rock-salt SnTe in Fm-3m, (001) surface, 16.0 Å film | SCAN | ionization potential (IP) 4.21 eV
ScInAl2N4 in P3m1, (11-20) surface, 8.3 Å film | PBE (remark: doubtful: it includes the strain energy of another functional's geometry) | surface energy σ 1.46 J m⁻²
CSi₅ in P6̄m2, Sn_{Si} (site 3 of 5), 1 of 30 replaced | rev-vdW-DF2 | mean density of states in a window of roughly ±0.4 eV centred on E_F 0.159 states/eV per atom
CdO₆Si₂Sn in C2/c, Sn_{Cd}⁰, 40-atom supercell | mBJ | theoretical widest gap in the density of states around E_F 3.748 eV | theoretical HOMO-LUMO gap 3.748 eV
(110) rock-salt ClNa surface in Fm3̄m, t_film = 21.8 Å | HSEsol | theoretical band gap 5.69 eV; vs experiment: bulk ClNa (Fm-3m): band gap 8.6 eV (298 K)
MgZnO2 in R-3m, Cl substituting for O, 1 in 14 | SevenNet-0 (machine-learned potential) | substitution energy E_sub 4.20 eV
Pb₆SeTe₅ in P3̄m1 | PBEsol (remark: doubtful) | electron band mass 0.12 m_e
ordered HfSn₀.₅Si₀.₂₅Ge₀.₂₅O₄ in Pmmm | SCAN (remark: doubtful: it includes the strain energy of another functional's geometry) | excess enthalpy over a mechanical mixture of Immm Hf₂SnSiO₈ and Immm Hf₂SnGeO₈ 2.897 meV atom⁻¹
MoS₈VW₂ in Pmm2 | r2SCAN+D3(BJ) | V/N 17.7 Å³ per atom
C₂Na₂Pt in P3̄m1, Cuᵢ⁰, 30-atom supercell | r²SCAN | theoretical widest gap in the density of states around E_F 0.215 eV | theoretical HOMO-LUMO gap 0.000 eV
ordered Hf₀.₈Ti₀.₂N in I4/mmm | PBEsol | c33 593.9 GPa | c44 134.9 GPa | Poisson's ratio (Hill) 0.241 | aggregate compressional wave velocity V_P 6.438 km/s | polycrystalline shear wave velocity 3.762 km/s | θ_D^el 557.5 K
ordered Sr₀.₅Ca₁.₅ZnN₂ in Amm2 | PBEsol | bulk modulus 83 GPa
Fe2PtPd in Pmmm, (110) surface, 4.3 Å film | WC | vacuum work function 4.87 eV
ordered In₀.₅Ga₀.₅Se₀.₅Te₀.₅ in Cm, nanosheet, number of layers: 3 | r2SCAN+D3(BJ) (remark: doubtful) | ionization potential (IP) 5.40 eV
half-Heusler PtSnTi in F4̄3m, Ti_{Pt}⁰, 24-atom supercell | r²SCAN (remark: doubtful) | highest spin moment of any atom 1.246 μB
CuSe2 in Pnnm, (010) surface, 12.2 Å film | PBEsol | surface energy σ 0.29 J m⁻²
ZrTi2NbN4 in R3m, (11-20) surface, 6.1 Å film | PBE | mean density of states in a window of roughly ±0.2 eV centred on E_F 0.524 states/eV per atom
(112̄0) ordered In₀.₆Ga₀.₄As₀.₆Sb₀.₄ surface in R3m, t_film = 8.8 Å | PBE | average nearest-neighbor distance 2.612 Å | distance between the top and bottom atomic planes of the slab 7.889 Å | minimum atomic pair distance r_min 2.460 Å
alpha-quartz GeO2 in P3221 | LAK | theoretical band gap 4.31 eV; vs experiment: band gap 6.6 eV (hexagonal, quartz type)
ordered Hf₀.₂₅Ti₀.₇₅O₂ in I4̄2m | r²SCAN (remark: doubtful: it includes the strain energy of another functional's geometry) | ΔH_f -3.41 eV per atom
n = 2 Ruddlesden–Popper O₇Sr₃Ti₂, V_{Sr}⁰ (12-fold site), 24-atom supercell | PBE (remark: doubtful: the moment doesn't fit the electron count, so bands are partly filled on this k-mesh) | M_tot per cell 1.726 μB | highest spin moment of any atom 0.330 μB
(010) ordered Hf₀.₅Zr₀.₅O₂ surface in P2₁/m, t_film = 7.2 Å | HSE06@PBE | electron affinity χ 1.73 eV
Cu₂NiRh in Pmm2 | PBEsol | mean density of states in a window of roughly ±0.4 eV centred on E_F 1.094 states/eV per atom
Cu₃Sn in P6₃/mmc | PBEsol | V/N 13.8 Å³ per atom; vs experiment: Cu3Sn (Cmcm): volume 14.28 Å³/atom (293 K, diffraction)